LaYbH2O4 [Pm, no. 6], (100) in-plane biaxial strain of -0.8% by RS-DDH (remark: 4f levels left out) → theoretical band gap 6.2 eV
BaLa2Nb2O9 [I4/mmm, no. 139] by HSE06+D3(BJ) → theoretical band gap 2.8 eV
Cd5S4Se [I4/m, no. 87] by HSE06 → theoretical band gap 1.0 eV
GeI2 (germanium diiodide) [P6_3mc, no. 186], fixed GeAt2 cell by EV93 → theoretical band gap 2.3 eV; vs experimental value: unstrained GeI2 (P-3m1): band gap 2.59 eV (optical measurement)
MgLa2C2 [I4/mmm, no. 139] by PBEsol → theoretical band gap 0.0 eV
BiNi2GaO6 [R3, no. 146], (11-20) in-plane biaxial strain of -1.2% by HSE06 → theoretical band gap 1.1 eV
BaAuO2 [Cmmm] by MS2 → theoretical band gap 0.0 eV
InGaAl2O6 [Cm, no. 8] by r2SCAN → theoretical band gap 3.2 eV
Pd5Si2 [C2/c], at 4 GPa by r2SCAN-L → theoretical band gap 0.0 eV
Sr5SSe4 [Immm, no. 71], fixed Ba5SSe4 cell by HSE06 → theoretical band gap 3.2 eV
Cd3Mg3S2Se4 [P3m1, no. 156], uniaxial strain ε = -3% along [11-20] by r2SCAN → theoretical band gap 1.7 eV
CoNiAl2 [P4/mmm] by MS0 → theoretical band gap 0.0 eV
CdZn2STe2 [C222, no. 21], (001) in-plane biaxial strain of -2% by HSE12 → theoretical band gap 0.9 eV
CI3F [Pnma, no. 62], fixed CBr3F cell by PBEsol0 → theoretical band gap 3.1 eV
Cd2Pb3Sn3S8 [Pmm2, no. 25], uniaxial strain ε = +1% along [100] by HSE06 → theoretical band gap 0.2 eV
Ba3ScAlO6 [Cmcm, no. 63] by HSE12s → theoretical band gap 3.4 eV
Au2Ag4Sn3 [P-1, no. 2] by r2SCAN → theoretical band gap 0.0 eV
Zr3VSi4C8 [P1, no. 1] by r2SCAN → theoretical band gap 0.0 eV
Mo4NiGaC2 [P-6m2] by LDA → theoretical band gap 0.0 eV
Ir5Ga3 [Cmmm, no. 65] by r2SCAN → theoretical band gap 0.0 eV
DyAgCu4 [F-43m, no. 216], fixed UAgCu4 cell by HISS → theoretical band gap 0.0 eV
Co2AlSi [Fm-3m, no. 225], ferromagnetic order by r2SCAN → theoretical band gap 0.0 eV
chalcopyrite AgTlTe2, fixed AgInTe2 cell by r2SCAN → theoretical band gap 0.0 eV; vs experimental value: unstrained AgTlTe2 (phase not stated): band gap 0.6 eV
Al4P3Bi [I-42m, no. 121] by HSE06 → theoretical band gap 1.4 eV
InSb (indium(III) antimonide) [Cmcm, no. 63], sheared by +3% between the [010] and [100] axes by r2SCAN → theoretical band gap 0.0 eV; vs experimental value: unstrained InSb (zincblende, F-43m): band gap 0.18 eV (298 K)
TaPCl [Cm, no. 8], (001) in-plane biaxial strain of +1% by rev-vdW-DF2 → theoretical band gap 0.0 eV
C10H6Se2 [P-1, no. 2], fixed C10H6S2 cell by HSE06+D3 → theoretical band gap 3.1 eV
BaAgBi [P63/mmc] by PBE0 (remark: doubtful: the k-points may have missed a band edge, or a crossing of bands) → theoretical band gap 0.5 eV
TiAu4 [I4/m, no. 87], (001) in-plane biaxial strain of +2% by optPBE-vdW → theoretical band gap 0.0 eV
scheelite strontium tungstate [I4_1/a, no. 88] by AM05 → theoretical band gap 4.5 eV
FeNb2S6 [Cm], +1.6% uniaxial strain along [010], other dimensions held by HSE06+D3 → theoretical band gap 1.9 eV
YPt2Al [P6_3/mmc, no. 194] by HSE06 → theoretical band gap 0.0 eV